DFT results

In experiments on InBi (P4/nmm), the volume is 29.88 Å³/atom (diffraction). MS2 gives zincblende InBi a volume of 37.6 Å³ per atom.
TPSS gives Pb6S3Se2Te (space group P4/mmm) (at 0.5 gigapascals) a volume of 28.8 Å³ per atom.
PBEsol gives In2Ga3As5 (space group C2) a volume of 24.7 Å³ per atom.
PBEsol gives Tl2Ga2SeTe3 (space group Fmm2) a volume of 29.2 Å³ per atom.
Experimentally, CsCu2I3 (Cmcm) has a volume of 34.94 Å³/atom (diffraction). PBE predicts that CsCu2I3 (space group Cmcm) has a volume of 37.5 Å³ per atom.
PBE gives Al4PAsSb2 (space group P3m1) a volume of 26.0 Å³ per atom.
PET-OMat-S (machine-learned potential) predicts that Si6C4SnGe (space group P1) (+1% (001) biaxial strain) has a volume of 14.1 Å³ per atom.
PET-OMat-S (machine-learned potential) predicts that Ti2Pt2GeSi (space group P-4m2) has a volume of 17.5 Å³ per atom.
PBE gives PrMnCo (space group Ima2) (-1.2% (001) biaxial strain) a volume of 15.7 Å³ per atom.
When unstrained LiNbO3 (R-3c) is measured, the volume is 10.29 Å³/atom (diffraction). PET-OMAD-S (machine-learned potential) gives paraelectric LiNbO3 (+3% (0001) biaxial strain) a volume of 11.0 Å³ per atom.
PET-OMat-S (machine-learned potential) gives Mn6PtNiN2 (space group P4/mmm) a volume of 11.8 Å³ per atom.
GFN1-xTB (tight binding) gives Si2GeSn (space group Cm) (-1.2% uniaxial deformation along [100]) a volume of 24.6 Å³ per atom.